r2SCAN+rVV10 predicts that Ta3AsTe3 in P63/m has an E_f of -0.46 eV per atom.
HSE06 predicts that LuZnFeO4 in R3m, rhombohedral has an E_f of -2.36 eV per atom.
r2SCAN+rVV10 predicts that LuCo3NiB in P6/mmm, hexagonal has an E_f of -0.26 eV per atom.
r2SCAN+U gives SrMn2F6 in Pnma an E_f of -3.38 eV per atom.
r2SCAN gives VB3 in C2/m, monoclinic an E_f of -0.55 eV per atom.
r2SCAN predicts that CoNi7Ge8 in P-1, triclinic has an E_f of -0.24 eV per atom.
HSE06 gives Ba17Cr12RhS36 in P1, triclinic an E_f of -1.65 eV per atom.
PBEsol predicts that PbCuF4 in I4/mcm, tetragonal has an E_f of -1.92 eV per atom.
r2SCANh predicts that Zn8Ti7GeN16 in P1, triclinic has an E_f of -1.00 eV per atom.
r2SCAN+rVV10 predicts that BaAg3Zn2 in Cmcm, orthorhombic has an E_f of -0.21 eV per atom.
r2SCAN+U predicts that Zn7Ni8CoO16 in R-3m, rhombohedral has an E_f of -1.39 eV per atom.
r2SCAN predicts that BaSn in Cmcm, orthorhombic has an E_f of -0.85 eV per atom.
r2SCAN predicts that Co2MnGe in Cmcm, orthorhombic has an E_f of -0.22 eV per atom. When Co2MnGe (Fm-3m) is measured, the formation enthalpy is -126.4 kJ/mol (powder, 298 K, high-temperature direct synthesis calorimetry).
r2SCAN+U gives trilayer nickelate La4Ni3O8 an E_f of -2.72 eV per atom.
r2SCAN+rVV10 gives Pb3Te2Br2 in R-3m, rhombohedral an E_f of -0.70 eV per atom.
r2SCAN+rVV10 predicts that ScMn2Ga5 in I4/mmm, tetragonal has an E_f of -0.39 eV per atom.